{"formula": "ZrOS", "sg": "P213", "case": "(001) surface, 8.6 Å film", "xc": "HSE06@PBE", "calculated minimum direct band gap [eV]": 3.500}
{"formula": "rutile (titanium dioxide)", "case": "(100)-oriented surface, 6.9 Å film", "xc": "LDA", "calculated minimum direct band gap [eV]": 2.032, "experiment": "bulk TiO2 (rutile, P42/mnm): smallest direct gap = 3.2 eV"}
{"formula": "rhombohedral yttrium oxide", "sg": "R-3c", "case": "(0001)-oriented surface, 10.0 Å film", "xc": "LDA", "calculated minimum direct band gap [eV]": 2.683, "experiment": "bulk Y2O3 (Ia-3): band gap = 5.8 eV"}
{"formula": "hexagonal Mo1 Se1 Te1", "sg": "P63mc", "case": "free-standing 2D crystal, 3 layers", "xc": "rev-vdW-DF2", "calculated minimum direct band gap [eV]": 0.218}
{"formula": "GeSc2Se2Te2", "sg": "Imm2", "xc": "rVV10", "calculated minimum direct band gap [eV]": 0.369}
{"formula": "Sn2S3Se", "sg": "Cm", "case": "sheet, 1 layer", "xc": "r2SCAN+D3(BJ)", "calculated minimum direct band gap [eV]": 1.535}
{"formula": "wurtzite aluminum nitride", "case": "(10-10)-oriented surface, 5.4 Å film", "xc": "LDA", "calculated minimum direct band gap [eV]": 2.672, "experiment": "bulk AlN (P63mc): band gap = 6.0 eV (direct)"}
{"formula": "trigonal Al1 As1 Ga1 N1", "sg": "P3m1", "case": "(11-20)-oriented surface, 5.4 Å film", "xc": "PBE", "calculated minimum direct band gap [eV]": 0.818}
{"formula": "orthorhombic ordered Cd0.8Zn0.2Te", "sg": "Imm2", "case": "(100)-oriented surface, 6.9 Å film", "xc": "PBEsol", "calculated minimum direct band gap [eV]": 1.651, "experiment": "bulk Cd0.8Zn0.2Te (alloy, F-43m): band gap = 1.57 eV (300 K, optical transmission cut-on)"}
{"formula": "zinc blende Si0.5Sn0.5", "case": "(110)-oriented surface, 8.5 Å film, hydrogen-capped", "xc": "HSE06@PBE", "calculated minimum direct band gap [eV]": 1.762}
{"formula": "anatase-type zirconia", "sg": "I41/amd", "case": "(001)-oriented surface, 8.1 Å film", "xc": "HSE06@PBE", "calculated minimum direct band gap [eV]": 5.351, "experiment": "bulk ZrO2 (monoclinic, P21/c): smallest direct gap = 5.3 eV (electron energy loss spectroscopy)"}
{"formula": "tetragonal As1 Ba1 F1 Zn1", "sg": "P4/nmm", "xc": "GLLB-SC", "calculated minimum direct band gap [eV]": 0.526}
{"formula": "orthorhombic bismuth trifluoride", "case": "(010)-oriented surface, 10.8 Å film", "xc": "PBE+D3", "calculated minimum direct band gap [eV]": 4.607}
{"formula": "monoclinic Ge1 N2 O1 Si1", "sg": "Cc", "case": "(010)-oriented surface, 11.4 Å film", "xc": "PBEsol", "calculated minimum direct band gap [eV]": 2.358}
{"formula": "monoclinic Ge1 Pt1 S2 Se2", "sg": "P2/m", "xc": "HSEsol", "calculated minimum direct band gap [eV]": 0.772}
{"formula": "rhombohedral lithium orthotellurate", "sg": "R-3", "case": "(10-11)-oriented surface, 5.0 Å film", "xc": "PBE", "calculated minimum direct band gap [eV]": 2.650}